DFT results

At the BLYP level, MgCd2HgS2Se2 (Pm) shows a V/N of 28.9 Å³ per atom.

According to rVV10, α-carbon monoxide (P2_13) (at 1 GPa) has a V/N of 17.4 Å³ per atom.

At the DFT-r2SCAN level, rhombohedral barium hexafluoronickelate(IV) (R-3m) (+2% uniaxial strain parallel to [1-100]) shows a V/N of 13.6 Å³ per atom.

According to MACE-MPA-0 (machine-learned potential), rhombohedral Al3 In4 P2 Sb5 (R3m) has a V/N of 30.4 Å³ per atom.

According to DFT-HSE06, orthorhombic Fe1 Ir5 (Cmmm) (+2.4% uniaxial strain parallel to [100]) has a V/N of 14.0 Å³ per atom.

According to rVV10, SrPbCd2O2S2 (P3m1) has a V/N of 22.2 Å³ per atom.

At the DFT-PBEsol level, monoclinic Al1 As3 In3 P1 (Cm) shows a V/N of 26.0 Å³ per atom.

According to DFT-HSE06, orthorhombic Ir1 Nb1 Ta2 (Ama2) has a V/N of 16.9 Å³ per atom.

At the DFT-HSE06 level, orthorhombic Cd1 Se2 Zn1 (Pmc2_1) shows a V/N of 26.0 Å³ per atom.

At the r2SCAN+rVV10 level, Hf3Ni2IrCu3Al3 (Imm2) shows a V/N of 14.4 Å³ per atom.

At the DFT-r2SCAN level, hexagonal Cu2 La1 Ni3 (P6/mmm) (biaxially strained by +1.2% in the (0001) plane) shows a V/N of 14.7 Å³ per atom.

At the MACE-MPA-0 (machine-learned potential) level, tetragonal Hf1 O8 Si1 Zr2 (P-42m) shows a V/N of 10.9 Å³ per atom.

According to r2SCAN+D4, In3AlAs4 (R3m) has a V/N of 26.7 Å³ per atom.

At the DFT-PBEsol level, monoclinic Al1 As6 B1 Ga2 Y2 (C2) shows a V/N of 24.0 Å³ per atom.

According to CHGNet 0.3.0 (machine-learned potential), orthorhombic Al3 As3 In2 P2 (Imm2) (at 4 GPa) has a V/N of 23.0 Å³ per atom.

At the SevenNet-0 (machine-learned potential) level, monoclinic Ca1 S4 Sr1 (P2/c) shows a V/N of 25.4 Å³ per atom.

According to DFT-r2SCAN, monoclinic Cl1 H1 Na2 O1 (P2_1/m) has a V/N of 15.1 Å³ per atom.

According to r2SCAN+rVV10, tetragonal Ge1 Si1 Zr4 (I422) has a V/N of 19.6 Å³ per atom.

At the rSCAN level, Zn4S2SeTe (I-4) shows a V/N of 22.4 Å³ per atom.

At the r2SCAN+SOC level, orthorhombic Au1 Cs1 Mg1 S2 (Cmme) shows a V/N of 27.3 Å³ per atom.

At the PET-MAD-S 1.6 (machine-learned potential) level, chalcostibite CuSbS2 (Pnma) (-1% biaxial strain in the (001) plane) shows a V/N of 20.7 Å³ per atom. Experiment gives unstrained CuSbS2 (Pnma) a volume of 20.70 Å³/atom (diffraction).

At the r2SCAN+D3(BJ) level, monoclinic vanadium diphosphide (C2/m) shows a V/N of 13.4 Å³ per atom.

At the DFT (LDA) level, orthorhombic In4 P3 Sb1 (Amm2) shows a V/N of 27.0 Å³ per atom.

According to DFT (LDA), cubic Au3 Ge1 (Pm-3m) has a V/N of 17.1 Å³ per atom.